Calculated properties

Formula & Symmetry & Case & experiment & Method & Remark & Result \\
\hline
monoclinic SnGeSb$_4$S$_8$ & Cm, #8 & - & - & rev-vdW-DF2 & - & cell volume per atom 24 Å3/atom \\
rhombohedral InGa$_2$AlO$_6$ (indium gallium aluminum oxide) & R3, #146 & $\mathrm{Hg_{Al}}$, site fraction 1/4 & - & PBEsol+D3 & doubtful: it includes the strain energy of another functional's geometry & energy of substitution 8.9 eV \\
rhombohedral ordered CdSe$_{0.5}$Te$_{0.5}$ & R3m, #160 & (11$\bar{2}$0) face, 6.7 Å thin film & - & PBE+D3 & - & IP 5.4 eV \\
cubic intermetallic Sr$_4$Bi$_3$ & I$\bar{4}$3d, #220 & - & - & PBE+D3(BJ) & doubtful & DOS within ~0.4 eV of E$_F$ 0.529 states/eV per atom \\
trigonal Ge$_2$SbGaTe$_5$ & P3m1, #156 & $\mathrm{v_{Te}}^{0}$ (next to 6 Ge), 36-atom supercell & - & rev-vdW-DF2 & - & mean radial displacement of the defect's first coordination shell (positive outward) 0.016 Å; largest displacement of a host atom 0.209 Å \\
monoclinic ordered Mg$_{0.2}$Zn$_{0.8}$O & Cm, #8 & - & Mg0.2Zn0.8O (alloy, wurtzite, P63mc): optical gap 3.75 eV (film, 300 K, nominal composition, Mg fraction 0.1725 by EDX, Tauc plot of absorption) & HSE06@PBE & - & calculated band-gap energy 2.9 eV \\
monoclinic Sn$_2$GeSiO$_8$ & C2/m, #12 & $\mathrm{v_{O}}^{0}$ (next to 1 Ge and 2 Sn), pure-element reservoirs, 36-atom supercell & - & r2SCAN & doubtful: it includes the strain energy of another functional's geometry & E$_f$ 4.0 eV \\
rubidium fluorosulfite (RbSO2F) & P21/m & (001)-oriented surface, slab thickness = 6.8 Å & - & PBE+D3(BJ) & - & E$_{vac}$ − E$_{CBM}$ 1.9 eV \\
orthorhombic InGa$_2$AlSb$_4$ (indium gallium aluminum antimonide) & Pmm2, #25 & $\mathrm{v_{Ga}}^{0}$ (site 2 of 2), -1.6% biaxial strain in the (001) plane ({001} in the parent tetragonal cell), 32-atom supercell, referenced to the pure elements & - & PET-OMAD-S (machine-learned potential) & - & E$_f$ 1.9 eV \\
monoclinic SnSiS$_2$Se$_2$ & C2, #5 & - & - & PBEsol+D3(BJ) & - & hole conductivity effective mass (directional harmonic mean) 0.626 mₑ \\
La2Mg7Cd & C222 & - & - & PET-MAD-S 1.6 (machine-learned potential) & doubtful: it relaxed to a cell whose proportions differ from the given one's by over 8% & highest Gamma-point phonon wavenumber of the calculated cell 320.5 cm-1; energy relative to the composition-weighted average of LaCd$_4$ and LaMg$_4$ in their I4/mmm forms -9.042 meV per atom \\
C40 VSi2 & P6422 & (0001) surface, 10.5 Å film & - & BLYP & - & DOS within ~0.2 eV of E$_F$ 0.622 states/eV per atom; spin polarisation in the vicinity of the Fermi level -9.07 %; maximum spin magnetic moment on a single atom 1.159 μ_B \\
ZrTi3Si8 & Amm2 & neutral Si vacancy (next to 6 Si, 4 Ti and 2 Zr), 36-atom cell & - & r2SCAN & - & mean radial displacement of the defect's first coordination shell (positive outward) -0.032 Å; largest displacement of a host atom 0.219 Å \\
orthorhombic SnNiO$_2$Cl$_2$ & Pmm2, #25 & $\mathrm{v_{O}}^{0}$ (site 2 of 2), pure-element reservoirs, 24-atom supercell & - & rev-vdW-DF2 & - & E$_f$ 3.5 eV \\
trigonal Al$_2$NP & P3m1, #156 & - & - & MACE-MPA-0+D3(BJ) (machine-learned potential) & - & formation energy per atom -0.8 eV/atom \\
tetragonal intermetallic PdPb$_2$ & I4/mcm, #140 & (1 0 1) face, 6.7 Å thin film & - & r2SCAN & doubtful: it includes the strain energy of another functional's geometry & surface energy σ 0.6 J/m² \\
Zn4S3Se & P3m1 & As substituting for S (site 3 of 3), 16.7% As & - & PBEsol & - & cell parameter a 3.820 Å; length of lattice vector c 12.81 Å; ⟨d⟩ from the doped site to its 4 NNs 2.447 Å; change in cell volume per atom 1.410 % \\
Fe4SbAs & P4mm & - & - & PBE & - & DOS within ~0.4 eV of E$_F$ 0.976 states/eV per atom; spin polarisation in the vicinity of the Fermi level -35.40 %; maximum spin magnetic moment on a single atom 2.504 μ_B \\
chalcopyrite SnMgAs$_2$ & - & $\mathrm{v_{As}}^{0}$, 32-atom supercell & - & PBEsol & - & mean radial displacement of the defect's first coordination shell (positive outward) -0.027 Å; largest displacement of a host atom 0.378 Å \\
orthorhombic InGaAlP$_3$ (indium gallium aluminum phosphide) & Imm2, #44 & (0 1 0) face, 7.9 Å thin film & - & LDA & - & IP 5.6 eV \\
rhombohedral Pd$_6$Te$_5$Se & R32, #155 & - & - & PBE & doubtful: it includes the strain energy of another functional's geometry & energy relative to the composition-weighted average of PdSe and PdTe in their P63/mmc forms 9.636 meV per atom \\
monoclinic TaWSe$_4$ (tantalum tungsten selenide) & C2/m, #12 & - & W0.50Ta0.50Se2 (alloy, CdCl2 type, R-3m): density 8.999 g/cm³ (powder, X-ray density) & PBE+D3(BJ) & - & cell parameter a 25.93 Å; b-axis lattice constant 3.353 Å; length of lattice vector c 5.811 Å; mass per unit volume 9.178 g/cc; mean nearest-neighbor separation 2.550 Å; β (conventional cell) 102.9 degrees \\
ferroelectric orthorhombic HfO$_2$ & - & (0 1 0) face, 15.2 Å thin film & - & LDA & - & IP 7.4 eV \\
α-InCuSe$_2$ & - & (1 1 0) face, 4.1 Å thin film & - & PBE & doubtful: it includes the strain energy of another functional's geometry & surface energy σ 0.3 J/m² \\
stolzite (WPbO$_4$) & - & (0 0 1) face, 11.6 Å thin film & - & PET-OMat-S (machine-learned potential) & - & surface energy σ 0.2 J/m² \\
Si4GeC3 & P-43m & neutral Ge vacancy, 32-atom cell, from the pure elements & - & SCAN & doubtful: it includes the strain energy of another functional's geometry & E$_f$ 2.0 eV \\
HfZrSi2O8 & I-4m2 & neutral H interstitial, 36-atom cell, from the pure elements & - & r2SCAN+D3(BJ) & doubtful: it includes the strain energy of another functional's geometry & E$_f$ 3.2 eV \\
ZrSSe & - & neutral Se vacancy in a sheet, 36-atom cell & - & PBEsol & - & calculated maximum gap around the Fermi energy 0.798 eV; calculated gap between the highest occupied and lowest unoccupied levels 0.000 eV \\
rock-salt TiN & Fm-3m & (001) surface, 10.5 Å film & TiN (Fm-3m): work function 4.6 eV & PBEsol & - & E$_{vac}$ − E$_F$ 3.0 eV \\
monoclinic ZrHfSrBaO$_6$ & C2/c, #15 & - & - & MACE-MPA-0+D3(BJ) (machine-learned potential) & - & formation energy per atom -3.5 eV/atom \\
monoclinic PtNi$_3$GeSi$_3$ & Pm, #6 & - & - & PBE & - & mass per unit volume 8.166 g/cc; mean nearest-neighbor separation 2.345 Å; cell parameter a 5.328 Å; b-axis lattice constant 3.457 Å; length of lattice vector c 5.830 Å; β (conventional cell) 90.11 degrees \\
delafossite ScCuO$_2$ & R$\bar{3}$m, #166 & - & a = 3.22, c = 17.1 Å (3-layer polytype, powder) & PBE & - & cell parameter a 3.249 Å; length of lattice vector c 17.20 Å \\